AM05 run on PtAg (space group Fd-3m) (remark: doubtful) finished: density of electronic states g(E) within roughly 0.2 eV on either side of the Fermi level = 0.506 states/eV per atom
HSE06 hybrid DFT run on Sc2RePt3Si4 (space group P-4m2), with the lattice vectors of Y2RePt3Si4 finished: density of electronic states g(E) within roughly 0.2 eV on either side of the Fermi level = 0.306 states/eV per atom
r2SCAN+SOC run on Pt3Cu5 (space group Cmmm) finished: density of electronic states g(E) within roughly 0.2 eV on either side of the Fermi level = 0.554 states/eV per atom
rev-vdW-DF2 run on WTiS2Se2 (space group P-6m2), (0001) biaxial strain, ε = -2.4% (remark: doubtful: the average over energy may be far from the value at the Fermi level itself, and can even change the other way) finished: density of electronic states g(E) within roughly 0.2 eV on either side of the Fermi level = 0.367 states/eV per atom
GGA-PBEsol run on CoNi2CuSn4 (space group P3m1), under +2.25% shear between [0001] and [11-20] finished: density of electronic states g(E) within roughly 0.2 eV on either side of the Fermi level = 0.584 states/eV per atom, strain energy = 2.020 meV atom⁻¹, shear stress component = 1.697 GPa
v2-sregTM run on TiMnAs (space group P-62m), parallel spin alignment (remark: doubtful: the average over energy may be far from the value at the Fermi level itself, and can even change the other way) finished: density of electronic states g(E) within roughly 0.2 eV on either side of the Fermi level = 0.585 states/eV per atom
rev-vdW-DF2 run on I (space group I4/mmm), at 4 GPa finished: density of electronic states g(E) within roughly 0.2 eV on either side of the Fermi level = 0.478 states/eV per atom, avg. Fermi velocity v_F = 12.60 10⁵ m/s
LDA+SOC run on UGeS (space group I4/mmm) finished: density of electronic states g(E) within roughly 0.2 eV on either side of the Fermi level = 1.598 states/eV per atom, largest atomic spin magnetic moment = 0.979 Bohr magnetons, maximum on-site orbital magnetic moment (absolute value) = 1.482 Bohr magnetons; vs expt.: UGeS (P4/nmm): ordered moment = 1.26 μB (for U, 4 K, neutron powder diffraction)
DFT-LDA run on Zr2MnZn (space group P4/mmm), pressurized to 5 GPa finished: density of electronic states g(E) within roughly 0.2 eV on either side of the Fermi level = 0.719 states/eV per atom, avg. Fermi velocity v_F = 3.759 10⁵ m/s
HSE06 hybrid DFT run on La2PdAs2 (space group P63/mmc) finished: density of electronic states g(E) within roughly 0.2 eV on either side of the Fermi level = 0.112 states/eV per atom
AM05 run on AgCu (space group P4/mmm) finished: density of electronic states g(E) within roughly 0.2 eV on either side of the Fermi level = 0.288 states/eV per atom
GGA-PBEsol run on Fe4CoGa5 (space group P4/mmm) finished: density of electronic states g(E) within roughly 0.2 eV on either side of the Fermi level = 0.968 states/eV per atom, spin polarization near E_F = -69.06 %, largest atomic spin magnetic moment = 0.762 Bohr magnetons
mBEEF run on Y2C electride (space group R-3m), under +3.38% shear between [11-20] and [0001] finished: density of electronic states g(E) within roughly 0.2 eV on either side of the Fermi level = 0.695 states/eV per atom, avg. Fermi velocity v_F = 2.132 10⁵ m/s
MN15-L run on Pt7Cu (space group Fm-3m), +2% [111] uniaxial strain finished: density of electronic states g(E) within roughly 0.2 eV on either side of the Fermi level = 1.258 states/eV per atom
DFT-LDA run on L12 PdCu3, +0.75% [110] uniaxial strain (remark: doubtful: the k-mesh, or the interpolation on it, may be too coarse) finished: density of electronic states g(E) within roughly 0.2 eV on either side of the Fermi level = 0.390 states/eV per atom, avg. Fermi velocity v_F = 6.770 10⁵ m/s
r2SCAN meta-GGA run on Y2Co2In (space group P4/mbm) (remark: doubtful) finished: density of electronic states g(E) within roughly 0.2 eV on either side of the Fermi level = 0.809 states/eV per atom, spin polarization near E_F = -21.90 %, largest atomic spin magnetic moment = 1.325 Bohr magnetons
r2SCAN meta-GGA run on Ta3TeSeS4, nanosheet (remark: doubtful) finished: density of electronic states g(E) within roughly 0.2 eV on either side of the Fermi level = 0.574 states/eV per atom
r2SCAN meta-GGA run on ZnIn5 (space group Cmmm) finished: density of electronic states g(E) within roughly 0.2 eV on either side of the Fermi level = 0.420 states/eV per atom
r2SCAN meta-GGA run on YZr2Al4 (space group I4/mmm) finished: density of electronic states g(E) within roughly 0.2 eV on either side of the Fermi level = 0.879 states/eV per atom
GGA-PBEsol run on MnCoPd2Ni2 (space group P2/m), -0.75% [010] uniaxial strain finished: density of electronic states g(E) within roughly 0.2 eV on either side of the Fermi level = 1.103 states/eV per atom, spin polarization near E_F = -27.52 %, largest atomic spin magnetic moment = 3.210 Bohr magnetons, strain energy = 0.435 meV atom⁻¹, tension-positive uniaxial stress = -1.539 GPa
optB88-vdW run on Ca2Pt6Si (space group C2/m) finished: density of electronic states g(E) within roughly 0.2 eV on either side of the Fermi level = 0.345 states/eV per atom
vdW-DF2 run on TiSe3 (space group Cmcm), (010) biaxial strain, ε = -2.4% finished: density of electronic states g(E) within roughly 0.2 eV on either side of the Fermi level = 0.184 states/eV per atom
r2SCAN meta-GGA run on Co2Rh5Pt (space group I4/mmm) finished: density of electronic states g(E) within roughly 0.2 eV on either side of the Fermi level = 0.905 states/eV per atom, spin polarization near E_F = -31.20 %, largest atomic spin magnetic moment = 2.187 Bohr magnetons
GGA-PBEsol run on Zr5Te4 (space group I4/m), +3% uniaxial strain along [100], other dimensions held finished: density of electronic states g(E) within roughly 0.2 eV on either side of the Fermi level = 0.632 states/eV per atom, strain energy = 7.588 meV atom⁻¹, tension-positive uniaxial stress = 3.183 GPa
GGA-PBEsol run on Heusler Co2MnGa (space group Fm-3m) finished: density of electronic states g(E) within roughly 0.2 eV on either side of the Fermi level = 0.560 states/eV per atom, avg. Fermi velocity v_F = 1.913 10⁵ m/s, spin polarization near E_F = 73.10 %, largest atomic spin magnetic moment = 2.627 Bohr magnetons; vs expt.: ordered moment = 3 μB (L21, for Mn)
optB88-vdW run on Fe3Ni (space group Immm), pressurized to 2 GPa finished: density of electronic states g(E) within roughly 0.2 eV on either side of the Fermi level = 1.189 states/eV per atom, avg. Fermi velocity v_F = 2.467 10⁵ m/s, spin polarization near E_F = -37.38 %, largest atomic spin magnetic moment = 2.493 Bohr magnetons
GGA-PBEsol run on Pd2Co3In3 (space group P-62m), with the lattice vectors of Pd2Au3In3 (remark: doubtful) finished: density of electronic states g(E) within roughly 0.2 eV on either side of the Fermi level = 1.063 states/eV per atom
r2SCAN meta-GGA run on Na4Si3Ge (space group Pmm2) finished: density of electronic states g(E) within roughly 0.2 eV on either side of the Fermi level = 0.261 states/eV per atom
GGA-PBEsol run on TiSi3NbC5 (space group P3m1), -0.5% [0001] uniaxial strain finished: density of electronic states g(E) within roughly 0.2 eV on either side of the Fermi level = 0.321 states/eV per atom, strain energy = 0.333 meV atom⁻¹, tension-positive uniaxial stress = -1.553 GPa
r2SCAN meta-GGA run on LaIn3 (space group Pm-3m) (remark: doubtful) finished: density of electronic states g(E) within roughly 0.2 eV on either side of the Fermi level = 0.582 states/eV per atom, avg. Fermi velocity v_F = 4.807 10⁵ m/s
HSE06 hybrid DFT run on TiPdGe (space group P-6m2) finished: density of electronic states g(E) within roughly 0.2 eV on either side of the Fermi level = 0.251 states/eV per atom, avg. Fermi velocity v_F = 6.237 10⁵ m/s
GGA-PBEsol run on Ga3Al2N4P (space group R3m), pressurized to 3 GPa finished: density of electronic states g(E) within roughly 0.2 eV on either side of the Fermi level = 0.086 states/eV per atom